DFT results

## NaLiBa4O2 [I422, no. 97]
r2SCAN+rVV10 results
volumetric mass density: 3.01 g/cc
E_compound − E_competing phases: 43 meV per atom
cohesive energy Ec: 3.57 eV per atom
N(EF): 0.68 per eV per atom

## AgGaSiSe4 [I-4]
r2SCAN results
volumetric mass density: 4.85 g/cc
cohesive energy Ec: 3.46 eV per atom
measured: AgGaSiSe4 (orthorhombic): density 5.003 g/cm³ (180 K, calculated from X-ray cell)

## sodium thioarsenate [P-421c, no. 114]
r2SCAN results
atomic volume: 22.0 Å^3/atom

## La3Y2C [P63/mmc, no. 194]
linear response in PBEsol results
λe-ph: 0.85

## PSeCl [P21/c]
an optimally tuned hybrid (PBE-based, with a spin-orbit correction) results
theoretical optimally tuned hybrid-functional separation between the lowest direct gap and the fundamental gap: 0.02 eV

## K4Ge2SiTe6 [P-1, no. 2]
r2SCAN results
heat of formation: -0.71 eV per atom

## AgAsS2 [Cmc21, no. 36]
HSE06 results
theoretical bandgap: 1.31 eV
measured: AgAsS2 (C2/c): band gap 1.95 eV (powder, diffuse reflectance absorption edge)

## LiTmCu2O4 [P-1, no. 2]
r2SCAN results
atomic volume: 10.9 Å^3/atom

## CdSbS2Br [C2/m, no. 12]
r2SCAN+D4 results
DOS effective mass of electrons mde: 1.17 m₀
minimum energy separation to the next conduction band for states near the CBM: 0.35 eV
electron effective mass in the lightest direction: 0.19 m₀
largest principal value of the conduction-band effective mass tensor: 3.82 m₀
interband spacing to the next-higher band at the electron band edge: 0.69 eV
valence-band DOS effective mass: 2.54 m₀

## LaPd3Al2 [P6/mmm, no. 191]
r2SCAN results
theoretical bandgap: 0.00 eV

## LuTiNbO6 [R3, no. 146]
HSE06 results
theoretical minimum direct energy gap: 4.69 eV
volumetric mass density: 6.04 g/cc
E_compound − E_competing phases: 143 meV per atom

## InSCl [Pmmn, no. 59]
r2SCAN+rVV10 results
DOS effective mass of electrons mde: 0.41 m₀
electron effective mass in the lightest direction: 0.33 m₀
largest principal value of the conduction-band effective mass tensor: 0.60 m₀
interband spacing to the next-higher band at the electron band edge: 0.09 eV
valence-band DOS effective mass: 2.28 m₀
mh* along the lightest direction: 0.35 m₀

## Y2Mg2In [I4/mmm, no. 139]
r2SCAN results
volumetric mass density: 4.33 g/cc
E_compound − E_competing phases: 62 meV per atom
cohesive energy Ec: 3.11 eV per atom
N(EF): 0.57 per eV per atom

## lead ferrocyanide [P-3, no. 147]
r2SCAN+rVV10 results
net spin moment: 0.00 Bohr magnetons per atom

## monoclinic rubidium tantalate [C2/m, no. 12]
r2SCAN results
static dielectric constant ε0: 16.0
measured: RbTaO3 (Pm-3m): static permittivity 1500 (300 K, LCR meter)

## NaMg2RhPd2 [P4/mmm, no. 123]
PBEsol results
net spin moment: 0.00 Bohr magnetons per atom